According to r²SCAN+rVV10, Tl4PbTe3 [I4/mcm] has a computed largest spacing between adjacent energy levels near the Fermi level of 0.367 eV and a computed energy gap between occupied and unoccupied states of 0.367 eV. As measured, it has a band gap of 0.19 eV (tetragonal, single crystal, ellipsometry / UV-vis diffuse reflectance).
At the LDA+U level, P substituting for O (site 2 of 2) in CaNi4O8 [R-3m] (12.5% P) (remark: doubtful: the cells may differ in a second way, such as a distortion that only some of them made, so their differences needn't come from the stated change) shows a max. atomic spin moment m$_s$ of 0.936 μB.
At the TM level, a neutral Hf vacancy (site 5 of 5) in Hf12In3Ga [P4/mmm] (32-atom cell) shows an electronic DOS in a window of about ±0.4 eV centered on the Fermi energy of 0.898 states/eV per atom.
According to PET-OMat-S (machine-learned potential), Pd1 Pt5 Zn4 [P4/mmm, tetragonal] has a formation enthalpy of -0.47 eV atom⁻¹.
At the PBEsol+SOC level, the (10-10) surface of FeAl6Si2 [P-62m] (5.8 Å film) shows a work function φ of 4.22 eV.
At the HSE level, the (10-10) surface plane of Ca2 Cd1 O3 [P-3m1, trigonal] (5.9 Å film) shows an E$_{surf}$ of 1.47 J m⁻².
At the r²SCAN+SOC level, Ru1 Zn2 Zr3 [P4/mmm, tetragonal] shows a computed energy band gap of 0.00 eV.
At the PET-OMat-S (machine-learned potential) level, I$_\text{S}$ in Ag2 Cu1 S4 Sb1 [I-42m, tetragonal] (1 in 16) shows an energy of substitution of 0.05 eV.
At the r²SCAN+rVV10 level, Bi substituting for Te in SnMoSe3Te [P3m1] (1 in 4) shows an a of 3.624 Å, a c-axis lattice parameter of 12.67 Å, a mean dopant–neighbour distance over the 3 closest atoms of 2.904 Å and a ΔV$_{atom}$/V$_{atom}$ of -1.071 %.
According to r²SCAN, V$_\text{Mo}^{×}$ (site 5 of 5) in Mo11 W1 [Immm, orthorhombic] (24-atom cell, W-rich) has a formation energy E$_f$ of 3.35 eV.
According to PET-OMAD-S (machine-learned potential), the (0 1 0) surface plane of Ag1 La2 Si2 [C2/m, monoclinic] (4.4 Å film) has an E$_{surf}$ of 1.02 J m⁻².
According to HISS, Cd$_\text{Cr}$ in chromium nitride [I4/mmm, tetragonal] (1 in 16) has a total spin moment per cell of 2 μB and a max. atomic spin moment m$_s$ of 2.609 μB.
According to r²SCAN, Pd3 Pt1 Ti4 [Fmm2, orthorhombic] has a formation enthalpy of -0.68 eV atom⁻¹.
At the HISS level, a 2D form of Ge1 S2 Se4 Sn2 [C2/m, monoclinic] (2 layers) shows a computed energy band gap of 1.38 eV.
According to DFT-LDA, C$_\text{S}$ in 1T-niobium disulfide (12.5% C) has an electronic DOS in a window of about ±0.4 eV centered on the Fermi energy of 0.372 states/eV per atom.
According to DFT-LDA, Nb2 Se6 Ti1 [C2/m, monoclinic] has an electronic DOS in a window of about ±0.2 eV centered on the Fermi energy of 0.599 states/eV per atom.
At the SOGGA level, the (110) surface of VRu2Zn [Fm-3m] (6.3 Å film) (remark: doubtful: it includes the strain energy of another functional's geometry) shows an E$_{surf}$ of 2.64 J m⁻².
At the DFT-LDA level, B$_\text{Co}^{×}$ (4-fold site) in B2 Co5 Si1 [Fmmm, orthorhombic] (32-atom cell) shows an electronic DOS in a window of about ±0.4 eV centered on the Fermi energy of 1.005 states/eV per atom, a spin polarization ratio near the Fermi energy of -4.98 %, a total spin moment per cell of 1.637 μB and a max. atomic spin moment m$_s$ of 0.324 μB.
According to r²SCAN, Lu$_\text{Sr}$ in Bi2 O6 Pd1 Sr1 [R3, rhombohedral] (1 in 4) has an a of 5.884 Å, a c-axis lattice parameter of 14.81 Å, a mean dopant–neighbour distance over the 6 closest atoms of 2.216 Å and a ΔV$_{atom}$/V$_{atom}$ of -1.081 %.
At the GGA-PBEsol level, Hf1 In6 Zr5 [Immm, orthorhombic] shows a lowest q = 0 optical phonon frequency ν$_{opt}$ (minus sign if imaginary) of 58.34 cm-1.
According to HSE, F$_\text{i}^{×}$ in Ge1 Si5 Sn6 [Pm, monoclinic] (24-atom cell, from the pure elements) (remark: doubtful: it includes the strain energy of another functional's geometry) has a formation energy E$_f$ of -1.82 eV.
According to MACE-MPA-0 (machine-learned potential), the (1 0 0) surface plane of stannite CFTS (13.5 Å film) (remark: not the ground state) has an E$_{surf}$ of 0.60 J m⁻².
At the GGA-PBEsol level, Al1 Mg2 O6 Sb1 [R3, rhombohedral] shows an electron band mass of 0.39 mₑ.
At the HSE level, Ge$_\text{Ni}^{×}$ (next to 2 Ni, 2 Pd and 6 Si) in Ge2 Ni7 Pd1 Si6 [Pm, monoclinic] (32-atom cell) shows an electronic DOS in a window of about ±0.4 eV centered on the Fermi energy of 0.261 states/eV per atom.
At the PET-OMat-S (machine-learned potential) level, Co1 Mo1 Ru5 [P3m1, trigonal] shows an elastic stiffness constant C$_{44}$ of 126.5 GPa and a Voigt-Reuss-Hill Poisson ratio ν$_{VRH}$ of 0.278.
At the HSE level, Ga1 In5 P6 [C2, monoclinic] shows a computed energy band gap of 1.52 eV.
At the GGA-PBEsol level, Zn$_\text{Ni}$ in Mg1 Ni4 Sc1 [F-43m, cubic] (1 in 16) shows an electronic DOS in a window of about ±0.4 eV centered on the Fermi energy of 0.770 states/eV per atom.
According to r²SCAN, Fe substituting for In in CuInTe2 [I-42d] (1 in 8) has a computed energy gap between occupied and unoccupied states of 0.103 eV.
According to GGA-PBEsol, I$_\text{Se}$ (site 4 of 6) in As1 Ca1 Se3 [P1, triclinic] (1 in 18) (remark: doubtful: the cell, or its vacuum, may be too small for this result) has a computed largest spacing between adjacent energy levels near the Fermi level of 0.551 eV.
At the r²SCAN+rVV10 level, Bi$_\text{Ti}$ in K2 Nb1 O6 Ti1 [P4mm, tetragonal] (1 in 4) shows an energy of substitution of 6.06 eV.
According to DFT-LDA, Si$_\text{P}$ (site 4 of 6) in Al2 Ga1 P3 [Pm, monoclinic] (1 in 12) (remark: doubtful: it includes the strain energy of another functional's geometry) has an energy of substitution of 2.02 eV.
According to GGA-PBEsol, Pt$_\text{Pd}$ in Ag3 Hf2 Pd1 [P4mm, tetragonal] (1 in 4) has an energy of substitution of -0.60 eV.